revPBE+D3 gives PbVO₂(SeO₃)F [Pbca] a formation energy per atom of -1.6 eV atom⁻¹. PBE+D3 predicts that Cs2HfF6 [P-3m1] has a formation energy per atom of -3.5 eV atom⁻¹. HSE06+D3 predicts that TbPO₄ [I4₁/amd] has a formation energy per atom of -3.3 eV atom⁻¹. Experimentally, TbPO4 (I41/amd) has a formation enthalpy of -1969 kJ/mol (powder, 298.15 K, oxide-melt solution calorimetry). DFT-PBE gives CdI2-type GeI2 [P-3m1] a formation energy per atom of -0.3 eV atom⁻¹. When it is measured, the formation enthalpy is -92 kJ/mol (298 K). OFR2 predicts that B19 TiPd [Pmma] has a formation energy per atom of -0.6 eV atom⁻¹. DFT-HSE06 predicts that MgCr2O4 [Cmcm] has a formation energy per atom of -2.4 eV atom⁻¹. In experiments on MgCr2O4 (Fd-3m), the formation enthalpy is -426.3 kcal/mol, or -2.641 eV/atom (298 K). SCAN predicts that α-MgH2 [P42/mnm] has a formation energy per atom of -0.3 eV atom⁻¹. Measurements on it find a formation enthalpy of -75 kJ/mol (rutile). LAK predicts that aragonite-type PbCO₃ has a formation energy per atom of -1.6 eV atom⁻¹. As measured, PbCO3 (Pnma) has a formation enthalpy of -699.2 kJ/mol, or -1.449 eV/atom (cerussite, 298.15 K). vdW-DF-cx predicts that La3S4 [I-43d] has a formation energy per atom of -2.3 eV atom⁻¹. Experimentally, it has a formation enthalpy of -401 kcal/mol (298 K). MACE-MPA-0 (a learned potential that was trained on PBE), at its own relaxed structure and not DFT's predicts that cubic Mg₂Si has a formation energy per atom of -0.1 eV atom⁻¹. Experiment gives it a formation enthalpy of -67 kJ/mol. BEEF-vdW gives cubic Cs₂NaFeCl₆ a formation energy per atom of -1.7 eV atom⁻¹. rev-vdW-DF2 gives tetragonal BaTiO₃ a formation energy per atom of -3.3 eV atom⁻¹. Measurements on it find a formation enthalpy of -1659.8 kJ/mol (298 K). HSEsol predicts that Cs₃Bi₂I₆Cl₃ [P3̄m1] has a formation energy per atom of -1.2 eV atom⁻¹. PBE0 gives alpha-Sr₃(PO₄)₂ [R3̄m] a formation energy per atom of -3.0 eV atom⁻¹. As measured, it has a formation enthalpy of -985.4 kcal/mol (298 K). DFT-r2SCAN gives β-K₂CrO₄ a formation energy per atom of -2.2 eV atom⁻¹. In experiments on it, the formation enthalpy is -2.048 eV/atom (orthorhombic, 298 K). B3LYP gives tetragonal LaOCl a formation energy per atom of -3.5 eV atom⁻¹. In experiments on LaOCl (P4/nmm), the formation enthalpy is -1014 kJ/mol (powder, average of published experimental values). r²SCAN+D3 gives zinc-blende HgSe [F-43m] a formation energy per atom of -0.2 eV atom⁻¹. Measurements on it find a formation enthalpy of -59.413 kJ/mol, or -0.30789 eV/atom (sphalerite, 298 K). r²SCAN+rVV10 predicts that beta-NaFeO2-type LiGaSe₂ has a formation energy per atom of -1.0 eV atom⁻¹. HSEsol predicts that Ba₂TiGe₂O₈ [Cmm2] has a formation energy per atom of -2.6 eV atom⁻¹. RPBE predicts that PbFe12O19 [P63/mmc] has a formation energy per atom of -1.1 eV atom⁻¹. DFT (LDA) predicts that MnPSe₃ [R3̄] has a formation energy per atom of -0.2 eV atom⁻¹. DFT-r2SCAN predicts that Zn2PN3 [Cmc21] has a formation energy per atom of -0.5 eV atom⁻¹. AM05 predicts that half-Heusler TiCoSn has a formation energy per atom of -0.3 eV atom⁻¹. rev-vdW-DF2 gives inverse Heusler Fe2CoSi [F-43m] a formation energy per atom of -0.4 eV atom⁻¹. r²SCAN, corrected for spin-orbit coupling gives LaAuSb₂ [P4/nmm] a formation energy per atom of -0.9 eV atom⁻¹. r²SCAN+rVV10 gives olivine-type Cd₂GeO₄ a formation energy per atom of -1.6 eV atom⁻¹. optB88-vdW predicts that cubic KCoF₃ has a formation energy per atom of -2.4 eV atom⁻¹. optB88-vdW gives jeppeite (K2Ti6O13) [C2/m] a formation energy per atom of -3.2 eV atom⁻¹. r²SCAN+D3 gives BaMnO₃ [P6₃mc] a formation energy per atom of -2.7 eV atom⁻¹. revPBE+D3 predicts that Ca₅(BO₃)₃F [Cm] has a formation energy per atom of -3.0 eV atom⁻¹. B3LYP gives Pb₅Ge₃O₁₁ [P3] a formation energy per atom of -1.5 eV atom⁻¹. PET-OMATPES (a learned potential that was trained on r²SCAN), at its own relaxed structure and not DFT's predicts that InP has a formation energy per atom of -0.4 eV atom⁻¹. Experimentally, it has a formation enthalpy of -88.7 kJ/mol, or -0.46 eV/atom (298 K).